Calculated properties

InSnBr3 (C2/m) by r2SCAN+SOC → volume 36 Å^3/atom
hexagonal HfAgGe (P-6m2) by mBEEF → volume 17 Å^3/atom
orthorhombic Ru2RhAl3 (Cmmm) by PBEsol → volume 13 Å^3/atom
Be2CdZn2Te5 (R3m) by r²SCAN → volume 27 Å^3/atom
tetragonal Pd7In (I4/mmm), under uniaxial strain of +3% in the [100] direction by HSE06 → volume 15 Å^3/atom
hcp Al (P63/mmc) by LDA → volume 16 Å^3/atom; vs lab value: Al (Fm-3m): volume 16.60 Å³/atom (diffraction)
trigonal SrZnAsH (P3m1) by revTPSS → volume 18 Å^3/atom
cubic AgCu (Pm-3m) by r²SCAN → volume 14 Å^3/atom
cubic Y2AuPd (Fm-3m) by MS2 → volume 22 Å^3/atom
tetragonal Hf2Nb2Zn (I4/mmm) by PBEsol → volume 18 Å^3/atom
LaGa2 (Fd-3m) by PBEsol → volume 21 Å^3/atom; vs lab value: LaGa2 (P6/mmm): volume 23.79 Å³/atom (diffraction)
monoclinic La4S2TeSeH4 (C2/m) by SevenNet-0 (machine-learned potential) → volume 20 Å^3/atom
Mg2ZnO3 (Immm) by LDA → volume 10 Å^3/atom
tetragonal V8Pd (I4/mmm), external pressure of 3 GPa by HSE06 → volume 13 Å^3/atom
tetragonal Y2ZrO3 (I4/mmm) by PBEsol → volume 13 Å^3/atom
rock salt BaTe (Fm-3m) by r²SCAN → volume 44 Å^3/atom; vs lab value: volume 42.62 Å³/atom (diffraction)
rhombohedral CaAl2S4 (R-3m) by HSE06+D3(BJ) → volume 21 Å^3/atom
BeZnCd4S6 (Cm) by HSE12s+SOC → volume 22 Å^3/atom
tetragonal SrPt3Ga4 (P4/mmm) by PBEsol → volume 19 Å^3/atom
cubic ScAlRh2 (Fm-3m) by SevenNet-l3i5 (machine-learned potential) → volume 15 Å^3/atom
monoclinic AsNS2F6 (C2/m), external pressure of 1.5 GPa by r2SCAN+rVV10 → volume 14 Å^3/atom
tetragonal MgAg2SiS4 (I-42m) by PBEsol → volume 21 Å^3/atom
monoclinic Sr3Ca3Pt3Ag2Au (C2), biaxial ε∥ = -1.2%, (100) plane by PBEsol → volume 25 Å^3/atom
orthorhombic Cd3BeSeTe3 (Pmm2) by ωB97X → volume 30 Å^3/atom